We ran HSE06 on Ru substituting for Zn in ZnTe (F-43m) (1 in 16) and found that its calculated largest Eg near the Fermi energy is 1.389 eV, its calculated HOMO-LUMO gap is 0.000 eV, its net μ_spin per cell is 2 Bohr magnetons and its maximum local spin moment is 1.681 Bohr magnetons. In the lab, undoped ZnTe (zincblende, F-43m) shows a band gap of 2.3 eV. We ran HSE06 on Cl substituting for Se (6-fold site) in SrCaMnSe3 (Cmcm) (1 in 18) (remark: not the ground state) and found that its calculated largest Eg near the Fermi energy is 2.025 eV, its net μ_spin per cell is 29 Bohr magnetons and its maximum local spin moment is 4.380 Bohr magnetons. When Tl₂ZnI₄ (thallium zinc iodide) (P2₁, No. 4) is calculated with DD-RSH-CAM, the calculated largest Eg near the Fermi energy is 4.340 eV and the calculated HOMO-LUMO gap is 4.340 eV. When In_Al in β-dialuminium titanium pentaoxide (substituted fraction x = 1/12) is calculated with PBE0, the calculated largest Eg near the Fermi energy is 5.600 eV and the calculated HOMO-LUMO gap is 5.600 eV. When Pt substituting for Zn in chalcopyrite ZnSiP2 (I-42d) (25% Pt) is calculated with HSE06, the calculated largest Eg near the Fermi energy is 1.055 eV, the calculated HOMO-LUMO gap is 0.000 eV and the maximum local spin moment is 0.000 Bohr magnetons. Experimentally, undoped ZnSiP2 (chalcopyrite, I-42d) has a band gap of 2.05 eV (single crystal, 298 K, approximate value). When Rh_Ta in orthorhombic lanthanum orthotantalate (substituted fraction x = 1/4) is calculated with CAM-B3LYP (remark: doubtful), the calculated largest Eg near the Fermi energy is 5.221 eV and the calculated HOMO-LUMO gap is 5.221 eV. We ran DD-RSH-CAM on Au_P in Mg₂PN₃ (Cmc2₁, No. 36) (substituted fraction x = 1/6) and found that its calculated largest Eg near the Fermi energy is 2.417 eV, its calculated HOMO-LUMO gap is 2.152 eV, its net μ_spin per cell is 2 Bohr magnetons and its maximum local spin moment is 0.399 Bohr magnetons. When undoped Mg2PN3 (Cmc21) is measured, the band gap is 5.3 eV (powder, N K-edge X-ray emission and absorption spectroscopy). When Al₈P₆AsSb (Amm2, No. 38) is calculated with HSE06, the calculated largest Eg near the Fermi energy is 1.552 eV and the calculated HOMO-LUMO gap is 1.552 eV. When NaLaRuH6 (F-43m) is calculated with PBEsol, the calculated largest Eg near the Fermi energy is 2.199 eV and the calculated HOMO-LUMO gap is 2.199 eV. When Cs2IrPdO6 (P-3m1) is calculated with HSE06 (remark: not the ground state), the calculated largest Eg near the Fermi energy is 1.911 eV, the calculated HOMO-LUMO gap is 1.911 eV and the maximum local spin moment is 1.362 Bohr magnetons. When Ag2SnTe3 (Cc) is calculated with r2SCANh (remark: doubtful), the calculated largest Eg near the Fermi energy is 0.400 eV and the calculated HOMO-LUMO gap is 0.400 eV. In experiments on Ag2SnTe3 (phase not stated), the band gap is 0.08 eV (thermal gap, transport). When Ga substituting for Sn in SnSi5C6 (Pmm2) (1 in 6) is calculated with LDA, the calculated largest Eg near the Fermi energy is 0.780 eV and the calculated HOMO-LUMO gap is 0.000 eV.